DFT results

Task: estimate the GFN1-xTB (tight binding) result for β-tin (+1% equibiaxial strain in (001)) (remark: without LO-TO splitting).
Answer: highest-frequency Γ mode without LO–TO splitting 201 cm^-1
Measurements on unstrained Sn (beta-Sn, body-centred tetragonal, I41/amd) find a highest zone-centre phonon of 125.1 cm⁻¹ (300 K, Raman scattering).

Q: What does r2SCAN give for rock-salt zirconium nitride (space group No. 225) (+1.5% equibiaxial strain in (110)) (remark: without LO-TO splitting)?
A: The highest-frequency Γ mode without LO–TO splitting is 481 cm^-1.